Within r2SCAN+rVV10, the (311) facet of C15 Al₂Sc [Fd3̄m, #227] is found to have a WF of 3.9 eV. Within r2SCAN, a V_{Ir}⁰ center in AgIr₃La₆ [Cm, #8] (in the iridium-rich limit) is found to have a formation energy E_f of 1.7 eV. Within the study of doping limits (r2SCAN, against HSE06's band edges), ScCsS₂ [P6₃/mmc, #194] is found to have an E_C − E_F at the n-type doping limit of 0.03 eV and an E_F − E_V at the p-type doping limit of 0.09 eV. Within r2SCAN+rVV10, Co₆C₁₃O₁₂S₂ [Cc, #9] is found to have a total magnetic moment per atom of 0.0 μ_B/atom. Within r2SCAN, Nb₈Ta₇C₁₆Po [P1̄, #2] is found to have a formation energy from the elements of -0.4 eV/atom. Within r2SCAN+rVV10, La₅AsS₄ [C2/m, #12] is found to have a weighted surface energy γ̄ (Wulff shape) of 0.821 J/m², a Wulff shape flatness of 1.01, a degree of elongation of the equilibrium particle shape of 1, a Wulff shape sphericity Ψ of 0.81 and an energy of formation for a particle 5 nanometres in size of -2.151 eV/atom. Within r2SCAN, the (001) facet of Hf₄MgCa₂₃O₃₂ [Cmmm, #65] is found to have a surface energy γ of 0.8 J/m². Within a hybrid's calculation of manganese's light (HSE06 ΔSCF on r2SCAN+U's structure, scaled to measurement), Ca6TiO8 [Fm-3m] is found to have a photon energy of Mn(II) emission of 1.961 eV.